First-principles data

At the PET-MAD-S 1.6 (machine-learned potential) level, cubic perovskite CaHfO3 (Pm-3m) (at 1.5 GPa) shows a volume of 13.4 Å³ per atom. According to GGA-PBEsol, ordered Ti0.5Zr0.5N (P-6m2) has a formation energy of -2.05 eV/atom. At the GGA-PBEsol level, PbFe2OS2 (Pmmn) shows a volume of 17.4 Å³ per atom. At the PET-MAD-S 1.6 (machine-learned potential) level, ordered Zr0.25Ti0.75Si (Pmmm) (remark: without LO-TO splitting) shows a maximum zone-center phonon frequency (no LO-TO splitting) of 387 1/cm. According to LDA, In3Al2N2Sb3 (Imm2) has a density of states N(E) averaged over approximately E_F ± 0.2 eV of 0.305 states/eV per atom. According to GGA-PBEsol, Mn2ZrTiO6 (R3) (+1% uniaxial strain along [1-100]) has a net spin moment of 0.00 μB per atom. According to GGA-PBEsol, W2MoN3 (R3) (ε_biax = -1.6% in the (0001) plane) has a volume of 11.3 Å³ per atom. According to HSE06+D4, ordered Mg0.125Zn0.875O (Pm) (+1.6% [010] uniaxial strain) has a computed energy gap of 2.64 eV. At the GGA-PBE level, Be3HgO4 (I-42m) shows a CBM effective mass of 0.30 m₀. At the optB88-vdW level, a two-dimensional (2D) nanosheet of Ga6TeSe2S3 (uniaxially strained by -0.8% along a shortest lattice vector) shows a computed energy gap of 1.97 eV. According to LDA, Ga2NBr (P3m1) (remark: doubtful: it includes the strain energy of another functional's geometry) has a formation energy of -0.33 eV/atom. According to GGA-PBEsol, KLaRuO4 (I4mm) (ε_biax = +4.5% in the (001) plane) has a volume of 14.1 Å³ per atom. According to GGA-PBEsol, ordered Hf0.5Ti0.5N (C2/m) ((100) biaxial strain, ε_∥ = +4.5%, ε_⊥ = 0) has a density of states N(E) averaged over approximately E_F ± 0.2 eV of 0.429 states/eV per atom, a strain energy of 76.67 meV/atom and an avg. in-plane stress (+ = tension) of 24.10 GPa. At the GGA-PBE level, KAuO2 (Cmcm) (uniaxially strained by +2% along [001], zero transverse strain) shows a mean nearest-neighbour distance of 2.210 Å, a shortest K nearest-neighbour distance of 2.738 Å and a distance from K to its farthest first-shell neighbor of 2.944 Å. According to LDA, a two-dimensional (2D) nanosheet of BiSbSe3 (uniaxially strained by -1% along a shortest lattice vector) has a strain energy of 0.600 meV/atom and a σ_2D (uniaxial, tensile positive) of -0.679 N/m. According to GGA-PBEsol, Ni2RhAl3 (P4/mmm) (fixed Ir2RhAl3 cell) has a density of states N(E) averaged over approximately E_F ± 0.2 eV of 0.438 states/eV per atom. At the GGA-PBE level, VNiP (F-43m) shows a density of states N(E) averaged over approximately E_F ± 0.2 eV of 0.854 states/eV per atom, a ⟨v_F⟩ of 1.807 10⁵ m/s, a near-E_F spin polarization of 58.19 % and a maximum atom-resolved spin moment of 1.505 μB. At the GGA-PBEsol level, GeScInSe4 (I-4m2) (+2% biaxial strain in the (001) plane) shows an out-of-plane strain normal to (001) of -0.888 %. Measurements on Ge2N2O (Cmc21) at ambient pressure find a volume of 13.68 Å³/atom (diffraction). At the GGA-PBEsol level, Ge2N2O (Cmc21) (at 4 GPa) shows a volume of 13.1 Å³ per atom. According to LDA, TiMn2 (P63/mmc) (-2.25% biaxial strain in the (0001) plane, other dimensions held) has a density of states N(E) averaged over approximately E_F ± 0.4 eV of 1.264 states/eV per atom, a strain energy of 21.77 meV/atom and an avg. in-plane stress (+ = tension) of -14.47 GPa. At the GLLB-SC level, BAl3As4 (Amm2) (+3% biaxial strain in the (100) plane) shows a computed energy gap of 0.48 eV. According to PBE+D3, KNaH2O2 (Pm) has a formation energy of -1.42 eV/atom. At the GGA-PBEsol level, In2AlSb3 (Imm2) shows a frequency of the lowest Γ-point optical mode (negative values denote imaginary frequencies) of 39.70 1/cm. According to GGA-PBEsol, MgAgZn2 (Fm-3m) (at a pressure of 4 GPa) has a volume of 15.1 Å³ per atom.